Calculated properties

[MACE-MPA-0 (machine-learned potential)] Hg2Cd4STe5 in P3m1, -1% uniaxial strain along [0001]: E_strained − E_unstrained = 0.524 meV/atom, σ (uniaxial, tension positive) = -0.473 GPa
[HSE06@PBE] Ge2BiAsTe5 in P3m1: computed band gap = 0.49 eV
[LDA] w-boron nitride in P6_3mc: atomic volume = 5.8 Å³ per atom; vs measured: BN (F-43m): volume = 5.91 Å³/atom (diffraction)
[PBE] NbNO in I4_1md: average electron effective mass = 0.40 m_e